Computed values

| Compound | Space group | System | Method | Result | expt. |
|---|---|---|---|---|---|
| BaMgAsF | #129 | germanium atom occupying an arsenic lattice site, site fraction 1/8 | DFT-r2SCAN | length of lattice vector a 4.387 Å; cell parameter along the c axis 9.712 Å; ⟨d⟩ from the doped site to its 4 NNs 2.738 Å; volumetric strain based on volume per atom 0.642 % | - |
| AgBi$_{2}$Se$_{3}$Cl | #11 | - | DFT-PBEsol | length of lattice vector a 7.956 Å; b-axis length 4.085 Å; cell parameter along the c axis 11.04 Å; mass per unit volume 7.627 g cm⁻³; mean nearest-neighbour distance 2.784 Å; β (conventional cell) 104.4 ° | a = 7.974, b = 4.107, c = 11.135 Å (X-ray diffraction, on the paper's own axes) |
| monoclinic caesium tetraiodocadmate | #11 | gold atom occupying a cadmium lattice site, site fraction 1/4 | DFT-r2SCAN | length of lattice vector a 8.055 Å; b-axis length 8.213 Å; cell parameter along the c axis 11.12 Å; ⟨d⟩ from the doped site to its 4 NNs 2.761 Å; volumetric strain based on volume per atom -2.402 % | - |
| HgGaAlS$_{3}$Se | #1 | - | DFT-r2SCAN | length of lattice vector a 5.621 Å; b-axis length 5.681 Å; cell parameter along the c axis 6.479 Å | - |